Crystal	Symmetry	Case	Theory	Remark	Result	experiment
ordered Ta₀.₅Nb₀.₅WS₄	P-6m2, no. 187	on the lattice of TaNbW2Se8	LDA	-	calculated E_gap 0.00 eV	-
NbMoN₂	P3m1, no. 156	-	PBEsol	-	theoretical density 8.855 g/cm^3; ⟨dNN⟩ 2.179 Å; lattice parameter a 2.867 Å; unit-cell parameter c 17.14 Å; ⟨d⟩ from the Nb site to its 6 NNs 2.207 Å	-
ordered Ge₀.₅Si₀.₅O₂	Ima2, no. 46	-	LDA	-	calculated direct band gap 4.120 eV	-
antiperovskite Mn3GaC	Pm-3m	-	r2SCAN	doubtful	Voigt–Reuss–Hill shear modulus 86.80 GPa; Young's modulus E in the Hill approximation 212.1 GPa; elastic stiffness coefficient c11 271.9 GPa; elastic stiffness coefficient c12 54.44 GPa; elastic stiffness coefficient c44 74.62 GPa; Poisson's ratio (Hill) 0.222	-
ordered TiS₁.₇₅Se₀.₂₅	R3m, no. 160	-	PBEsol	-	volume per atom 18.8 Å³/atom	-
Hf₂RuNiSi₂	R-3m, no. 166	at 1.5 GPa	LDA	-	electronic DOS in a window of about ±0.2 eV centered on the Fermi energy 0.288 states/eV per atom	-
HfTiTaN₃	P3m1, no. 156	-	PBEsol	-	electronic DOS in a window of about ±0.2 eV centered on the Fermi energy 0.390 states/eV per atom	-
Li₂NiH₄	I4/mmm, no. 139	-	PBEsol	-	enthalpy of formation -0.28 eV atom⁻¹	-
SnO₂	P3₂21, no. 154	-	PBEsol	doubtful: it includes the strain energy of another functional's geometry	enthalpy of formation -1.36 eV atom⁻¹	SnO2 (tetragonal, P42/mnm): formation enthalpy -580.7 kJ/mol (298 K)
beta-MgCl₂	P-3m1, no. 164	-	PBE+rVV10L	-	volume per atom 23.0 Å³/atom	volume 22.68 Å³/atom (diffraction)
La₂GaScO₆	P4/mmm, no. 123	-	LDA	-	volume per atom 12.0 Å³/atom	-
ordered Hf₀.₅Zr₀.₅Sn₀.₅Ge₀.₅O₄	Pm, no. 6	-	PBEsol	-	lattice parameter a 4.711 Å; b 3.152 Å; unit-cell parameter c 9.441 Å; theoretical density 6.977 g/cm^3; ⟨dNN⟩ 1.997 Å; β (conventional cell) 90.70 deg	-
chalcostibite CuSbS2	Pnma	+1.6% biaxial strain in the (001) plane	PBE+D3(BJ)	-	calculated direct band gap 0.621 eV	unstrained CuSbS2 (Pnma): smallest direct gap 1.6 eV (300 K, optical absorption)
Ge₂Ga₂O₅	P-3m1, no. 164	-	HSE06	-	calculated direct band gap 1.841 eV	-
HfZr3O8	Pmm2	-1% uniaxial strain along [010]	PBEsol	-	lattice parameter a 3.600 Å; b 7.083 Å; unit-cell parameter c 5.170 Å; theoretical density 7.308 g/cm^3; ⟨dNN⟩ 2.066 Å; shortest Hf–X distance (X in the first shell) 2.054 Å	-
In₂AgCu	P-6m2, no. 187	-	LDA	-	volume per atom 17.9 Å³/atom	-